First-principles data

- Na2PbI4 (space group Cmmm), +1.2% biaxial strain parallel to (001): PBEsol+D3(BJ) theoretical minimum direct energy gap 2.983 eV
- B4PAs2Sb (space group R3m), +1% biaxial strain parallel to (11-20): HSE06 theoretical minimum direct energy gap 2.378 eV, total energy per atom referenced to zero strain 3.117 meV/atom, average of the two in-plane principal stresses (tension taken as positive) 3.478 GPa
- Al6As5Sb (space group P3m1), -3% biaxial strain parallel to (0001): WC (remark: doubtful: the gap is so narrow that the bands may be crossed or inverted) theoretical minimum direct energy gap 0.720 eV
- Ba2CdO3 (space group Immm): HSE06 theoretical minimum direct energy gap 1.824 eV, orientationally averaged effective hole mass (harmonic average) 1.208 m_e
- zinc-blende GaN (space group F-43m): HSE12s theoretical minimum direct energy gap 3.217 eV [experimental value: band gap = 3.23 eV (cubic, 300 K)]
- Sc2InN3 (space group C2/c): evGW0@r²SCAN theoretical minimum direct energy gap 2.646 eV
- K2CdSnS4 (space group I-42m), +0.5% biaxial strain parallel to (110): r²SCAN+rVV10 theoretical minimum direct energy gap 2.678 eV
- CdHgZn5Te7 (space group R3m): HSE06 theoretical minimum direct energy gap 1.306 eV, orientationally averaged effective hole mass (harmonic average) 0.286 m_e
- KAg2YCl6 (space group R-3), on the lattice of KAg2BiCl6: PBEsol theoretical minimum direct energy gap 3.084 eV
- KH3N3C3O3Cl (space group R3m): HISS theoretical minimum direct energy gap 7.006 eV
- Cs3RbBr4 (space group Cmmm), uniaxially strained by +1% along [001]: r2SCAN theoretical minimum direct energy gap 4.849 eV
- HgCd4Se5 (space group I-4): HSEsol theoretical minimum direct energy gap 0.996 eV
- Cs2AuAs (space group Cmcm), -1.5% biaxial strain in the (001) plane: mBJ theoretical minimum direct energy gap 1.590 eV
- Sc5Al2N7 (space group R-3m), +1% biaxial strain in the (0001) plane: HSE06 theoretical minimum direct energy gap 2.526 eV
- Zn2Cd2STe3 (space group C2): rev-vdW-DF2 theoretical minimum direct energy gap 0.696 eV
- MgZnC4N4S4 (space group I-4): HSE06 theoretical minimum direct energy gap 5.472 eV
- W3Te5S (space group Cm): PBE0-1/3 theoretical minimum direct energy gap 2.503 eV
- Nb2O5 (space group C2/m): HSE12s theoretical minimum direct energy gap 4.386 eV [experimental value: Nb2O5 (orthorhombic T-phase, Pbam): band gap = 3.42 eV (powder, UV-vis spectroscopy)]
- MgZnSeS (space group P1): HSE06 theoretical minimum direct energy gap 2.925 eV
- HfS (space group I41md): BEEF-vdW (remark: doubtful: the gap is so narrow that the bands may be crossed or inverted) theoretical minimum direct energy gap 0.137 eV
- NaLiMgTe2 (space group P3m1): HSE06 theoretical minimum direct energy gap 2.740 eV
- Ca2SiGeO6 (space group Fm-3m): DD-r²SCANH theoretical minimum direct energy gap 5.565 eV
- InAl4PAs4 (space group R3m), uniaxially strained by -0.75% along [0001]: PBEsol+D3(BJ) theoretical minimum direct energy gap 1.202 eV
- macedonite (PbTiO3), -1% biaxial strain parallel to (110): HSE06 theoretical minimum direct energy gap 3.980 eV
- Na2LaScSeS3 (space group Pm): PBEsol theoretical minimum direct energy gap 1.812 eV
- Cd3Zn3S2Se4 (space group P3m1), uniaxially strained by -0.8% along [1-100]: optB86b-vdW+U theoretical minimum direct energy gap 0.762 eV
- Cu3AsS4 (space group I-42m), +3% uniaxial strain along [100], other dimensions held: HSE06 (remark: doubtful) theoretical minimum direct energy gap 1.161 eV [experimental value: unstrained Cu3AsS4 (I-42m): band gap = 1.2 eV]
- SrAg2PbCl6 (space group R-3), uniaxially strained by +1.5% along [1-100]: HSE06 theoretical minimum direct energy gap 4.856 eV, total energy per atom referenced to zero strain 0.326 meV/atom, uniaxial stress σ (positive in tension) 0.227 GPa
- Cd2Hg4STe5 (space group P3m1), uniaxially strained by +1.5% along [1-100]: PBE0 (remark: doubtful) theoretical minimum direct energy gap 0.494 eV
- NbPtGa (space group F-43m): LDA theoretical minimum direct energy gap 0.435 eV
- MgSn2WO6 (space group R3): M06-SX theoretical minimum direct energy gap 3.383 eV
- Li2TeS3 (space group Cc): HSE06 theoretical minimum direct energy gap 2.164 eV [experimental value: Li2TeS3 (P21/c): band gap = 1.95 eV (powder, diffuse reflectance)]